Calculated properties

1. BeZn3Te4 [P-4m2], Sb_Te (next to 2 Be and 2 Zn), 1 of 16 replaced: HSE06 computed widest band gap in the vicinity of the Fermi level 2.236 eV, computed highest occupied to lowest unoccupied eigenvalue gap 0.000 eV
2. minium (Pb3O4), Tl_Pb (3-fold site), 1 of 12 replaced: N12 (remark: doubtful) computed widest band gap in the vicinity of the Fermi level 0.667 eV; vs experiment: undoped Pb3O4 (red lead, P42/mbc): band gap 2.25 eV
3. Rb2ZrClBr5 [I4mm], S_Cl, 1 of 4 replaced: HSE06 (remark: doubtful: the cell's symmetry or starting geometry may have kept it from a lower structure) computed widest band gap in the vicinity of the Fermi level 2.827 eV, computed highest occupied to lowest unoccupied eigenvalue gap 0.000 eV
4. Li3ClI2 [Imm2]: DSH computed widest band gap in the vicinity of the Fermi level 6.644 eV, computed highest occupied to lowest unoccupied eigenvalue gap 6.644 eV
5. α-Zr2N2S, O_N, 1 of 12 replaced: PBEsol computed widest band gap in the vicinity of the Fermi level 0.668 eV, computed highest occupied to lowest unoccupied eigenvalue gap 0.000 eV; vs experiment: Zr2N2S (P63/mmc): optical gap 2.9 eV (film, nanostructure, 99 nm, ellipsometry)
6. In2Al3P5 [C2]: WC computed widest band gap in the vicinity of the Fermi level 1.571 eV, computed highest occupied to lowest unoccupied eigenvalue gap 1.571 eV
7. InGaN2 [Amm2], neutral In-on-Ga antisite (site 1 of 2), 32-atom cell: r2SCAN computed widest band gap in the vicinity of the Fermi level 0.626 eV, computed highest occupied to lowest unoccupied eigenvalue gap 0.626 eV; vs experiment: In0.5Ga0.5N (alloy, wurtzite, P63mc): band gap 1.75 eV (film, 295 K, optical absorption)
8. sodalite-type Ca4Al6O13, Ag_Ca, 1 of 8 replaced: AM05 computed widest band gap in the vicinity of the Fermi level 3.486 eV, computed highest occupied to lowest unoccupied eigenvalue gap 0.000 eV
9. KSnH [P-1]: HISS computed widest band gap in the vicinity of the Fermi level 1.021 eV, computed highest occupied to lowest unoccupied eigenvalue gap 1.021 eV
10. VPt3S2Se6, 2D slab: mBEEF computed widest band gap in the vicinity of the Fermi level 0.505 eV, computed highest occupied to lowest unoccupied eigenvalue gap 0.505 eV
11. Y2Sc3InN6 [Pmm2], neutral Sc_Y (site 2 of 2), supercell size: 24 atoms: r2SCAN computed widest band gap in the vicinity of the Fermi level 0.879 eV, computed highest occupied to lowest unoccupied eigenvalue gap 0.879 eV
12. Na3VO3S [R3c]: r2SCAN computed widest band gap in the vicinity of the Fermi level 3.360 eV, computed highest occupied to lowest unoccupied eigenvalue gap 3.360 eV
13. RbAlPH [P6_3mc]: PBEsol computed widest band gap in the vicinity of the Fermi level 2.086 eV, computed highest occupied to lowest unoccupied eigenvalue gap 2.086 eV
14. PbZrO3 [Imma], Nb_Zr, 1 of 6 replaced: r2SCAN computed widest band gap in the vicinity of the Fermi level 2.593 eV, computed highest occupied to lowest unoccupied eigenvalue gap 0.000 eV
15. In3GaP2As2 [P-4m2], neutral V_P (next to 2 Ga and 2 In), supercell size: 32 atoms: r2SCAN-L computed widest band gap in the vicinity of the Fermi level 0.300 eV, computed highest occupied to lowest unoccupied eigenvalue gap 0.000 eV
16. Mg6La3Zn3AsP8 [P-62m], middle pair: DSH+SOC computed widest band gap in the vicinity of the Fermi level 1.097 eV, computed highest occupied to lowest unoccupied eigenvalue gap 1.097 eV
17. Al7As5Sb2 [I-4m2], neutral O_i, supercell size: 28 atoms: HSE06 computed widest band gap in the vicinity of the Fermi level 1.158 eV, computed highest occupied to lowest unoccupied eigenvalue gap 1.158 eV
18. ZnO [Pbca], neutral V_Zn, supercell size: 32 atoms: revM06 computed widest band gap in the vicinity of the Fermi level 2.021 eV, cell spin magnetic moment 2 Bohr magnetons, largest on-site spin moment 0.631 Bohr magnetons; vs experiment: undoped ZnO (phase not stated): band gap 3.37 eV (direct, bulk, approximate)
19. Cd3Zn3S2Se4 [Cm], Cl_S (site 2 of 2), 1 of 6 replaced: HSE06 computed widest band gap in the vicinity of the Fermi level 1.816 eV, computed highest occupied to lowest unoccupied eigenvalue gap 0.000 eV
20. chalcopyrite AgInSe2, W_In, 1 of 8 replaced: HSE06 (remark: doubtful: the moment doesn't fit the electron count, so bands are partly filled on this k-mesh) computed widest band gap in the vicinity of the Fermi level 0.522 eV, computed highest occupied to lowest unoccupied eigenvalue gap 0.000 eV, cell spin magnetic moment 1.25 Bohr magnetons, largest on-site spin moment 0.841 Bohr magnetons; vs experiment: undoped AgInSe2 (chalcopyrite, I-42d): band gap 1.22 eV (300 K, optical absorption)
21. Cd4Zn2STe5 [Cm], Sb_Te (site 1 of 5), 1 of 15 replaced: HSE06 computed widest band gap in the vicinity of the Fermi level 1.057 eV, computed highest occupied to lowest unoccupied eigenvalue gap 0.000 eV
22. HfSiO4 [I4_1/amd], Ag_Si, 1 of 6 replaced: HSE06 computed widest band gap in the vicinity of the Fermi level 3.694 eV, computed highest occupied to lowest unoccupied eigenvalue gap 2.055 eV, cell spin magnetic moment 1 Bohr magnetons, largest on-site spin moment 0.369 Bohr magnetons; vs experiment: undoped HfSiO4 (amorphous): band gap 6.0 eV
23. YSc4InN6 [Pm]: AM05 computed widest band gap in the vicinity of the Fermi level 0.466 eV, computed highest occupied to lowest unoccupied eigenvalue gap 0.466 eV
24. YGaAl6N8 [P-42m], neutral Cu_i, supercell size: 32 atoms: B1WC computed widest band gap in the vicinity of the Fermi level 3.343 eV, computed highest occupied to lowest unoccupied eigenvalue gap 0.000 eV